HSE06 gives Vac_Al[0] in AlF6Fe (space group R-3, rhombohedral) (32-atom cell) a computed widest gap near the Fermi level of 3.561 eV, a computed gap between filled and empty levels of 3.561 eV, a net spin moment of the cell of 17 μB and a largest spin moment on one atom of 4.308 μB.

HSE06 predicts that Se_Br in Br2HK (space group I4/mcm, tetragonal) (1 in 16) has a computed widest gap near the Fermi level of 3.379 eV, a computed gap between filled and empty levels of 1.430 eV and a net spin moment of the cell of 1 μB.

LDA gives Vac_Sr[0] (5-fold site) in HgP2Sr2 (space group Cmc21, orthorhombic) (30-atom cell) a computed widest gap near the Fermi level of 0.459 eV and a computed gap between filled and empty levels of 0.000 eV.

HSE12s gives S_F (site 1 of 2) in Cd4F6O (space group P42/nmc, tetragonal) (1 in 24) a computed widest gap near the Fermi level of 1.834 eV, a computed gap between filled and empty levels of 1.834 eV, a net spin moment of the cell of 1 μB and a largest spin moment on one atom of 0.628 μB.

r2SCAN+rVV10 predicts that Cd substituting for Ga in Sr3Ga3Si2SbO14 (space group P321) (1 in 6) has a computed widest gap near the Fermi level of 3.474 eV and a computed gap between filled and empty levels of 0.428 eV.

HSE06 predicts that Te_S in AgCNS (space group C2/c, monoclinic) (1 in 8) has a computed widest gap near the Fermi level of 3.334 eV and a computed gap between filled and empty levels of 3.334 eV. Experimentally, AgCNS (C2/c) has a band gap of 3.4 eV (powder, nanostructure, diffuse reflectance).

r2SCAN+rVV10 gives BaF12Rh2 (space group P-1, triclinic) a computed widest gap near the Fermi level of 2.137 eV and a computed gap between filled and empty levels of 0.282 eV.

DSH gives a neutral O interstitial in NaAuO2 (space group Cmcm) (48-atom cell) a computed widest gap near the Fermi level of 4.491 eV and a computed gap between filled and empty levels of 4.491 eV.

HSE06 predicts that P_Sb in Ga4GeSb2Te (space group I-42m, tetragonal) (1 in 10) has a computed widest gap near the Fermi level of 0.933 eV and a computed gap between filled and empty levels of 0.933 eV.

HSE06 predicts that Al substituting for Ga in rock-salt GaN (space group Fm-3m) (6.25% Al) has a computed widest gap near the Fermi level of 2.031 eV and a computed gap between filled and empty levels of 2.031 eV. In experiments on undoped GaN (P63mc), the band gap is 3.4 eV (bulk).

GW (G0W0 from r2SCAN) predicts that Si_Sn in AgBiS4Sn (space group Imma, orthorhombic) (1 in 4) has a computed widest gap near the Fermi level of 0.787 eV and a computed gap between filled and empty levels of 0.787 eV.

B1WC predicts that Ba4PS7Te2 (space group Cm, monoclinic) (middle pair) has a computed widest gap near the Fermi level of 2.268 eV and a computed gap between filled and empty levels of 2.268 eV.

r2SCAN+SOC gives N_O (next to 1 Li) in LiMo3O8Y (space group P3m1, trigonal) (1 in 24) a computed widest gap near the Fermi level of 1.250 eV and a computed gap between filled and empty levels of 0.000 eV.

HISS gives CdO6Zn5 (space group C2/m, monoclinic) a computed widest gap near the Fermi level of 3.199 eV and a computed gap between filled and empty levels of 3.199 eV.

HSE06 gives Te substituting for Cl in Cs2MgMnCl6 (space group I4/mmm) (1 in 18) (remark: doubtful: the run may have ended in a false, metastable or unconverged electronic or spin state) a computed widest gap near the Fermi level of 2.316 eV, a computed gap between filled and empty levels of 0.000 eV and a net spin moment of the cell of 16 μB.

HSE03 predicts that S8Sn3Ti (space group P3m1, trigonal) has a computed widest gap near the Fermi level of 1.184 eV and a computed gap between filled and empty levels of 1.184 eV.

r²SCAN predicts that S_Se in BeSe2Zn (space group P-4m2, tetragonal) (1 in 16) has a computed widest gap near the Fermi level of 3.024 eV and a computed gap between filled and empty levels of 3.024 eV.

RS-DDH gives O6Ra2TeZn (space group Fm-3m, cubic) a computed widest gap near the Fermi level of 2.357 eV and a computed gap between filled and empty levels of 2.357 eV.

PBEsol0 predicts that HfS2Se2Zr (space group P3m1, trigonal) has a computed widest gap near the Fermi level of 1.989 eV and a computed gap between filled and empty levels of 1.989 eV.

LDA gives Bi_Ge (site 3 of 4) in Ge2Se2SnTe (space group P3m1, trigonal) (6.25% Bi) a computed widest gap near the Fermi level of 0.265 eV and a computed gap between filled and empty levels of 0.000 eV.

LAK predicts that P_O (site 1 of 4) in Ga4O7Sr (space group C2/c, monoclinic) (1 in 14) (remark: doubtful: the result may have an error that comes from the set-up or the analysis) has a computed widest gap near the Fermi level of 0.359 eV.

HSE06 gives Cr substituting for W in 2H-WSe2 (space group P63/mmc) (1 in 8) a computed widest gap near the Fermi level of 1.134 eV and a computed gap between filled and empty levels of 1.134 eV. Experimentally, undoped WSe2 (P63/mmc) has a band gap of 1.16 eV (single crystal, indirect, photocurrent spectroscopy).

PBEsol predicts that Ca_Mg (site 3 of 3) in ordered Mg0.375Zn0.625O (space group R3m, rhombohedral) (1 in 9) has a computed widest gap near the Fermi level of 1.060 eV and a computed gap between filled and empty levels of 1.060 eV.

HSE06 predicts that Vac_Te[0] (site 4 of 7) in GeSb3ScTe7 (space group P3m1, trigonal) (36-atom cell) has a computed widest gap near the Fermi level of 0.740 eV and a computed gap between filled and empty levels of 0.740 eV.